crystal, space group, system, theory, result, experimental value
α-cristobalite germanium dioxide (0 0 1), -, 7.2 Å thick layer, PBEsol+D3(BJ), ionization energy 8.02 eV, -
SrMg2Sb2, P-3m1, "neutral Sr-on-Mg antisite, 30-atom cell", HSE06@PBE, theoretical widest gap near the Fermi level 1.602 eV; theoretical gap between filled and empty levels 1.602 eV, -
trigonal ordered GaTe0.5Se0.5, "P3m1, no. 156", "two-dimensional crystal, 1-layer", DFT-LDA, cleavage energy 0.16 J/m², -
trigonal ordered Hf0.5Zr0.5SeTe, "P-3m1, no. 164", -, r²SCAN+D3(BJ), lattice constant a 3.862 Å; lattice constant c 12.96 Å, -
MnP-type IrSi, Pnma, "(100) surface, 5.6 Å film", DFT (PBEsol), work function 5.24 eV, IrSi (Pnma): work function = 5.08 eV (photoemission in UHV)
rhombohedral Hf2WTi2C5, "R3m, no. 160", -, PET-OMAD-S (machine-learned potential), elastic constant C44 194.5 GPa; Poisson's ratio (Hill average) 0.230, -
cubic cobalt (0 0 1), "Fm-3m, no. 225", 8.7 Å thick layer, DFT (PBEsol), work function 4.79 eV, "Co (fcc, Fm-3m): work function = 5 eV"
ZrB12, Fm-3m, "(001) surface, 3.7 Å film", DFT (PBEsol), mean distance to the nearest neighbour 1.745 Å; distance between the film's outermost nuclei 2.461 Å; shortest distance between two atoms 1.646 Å, -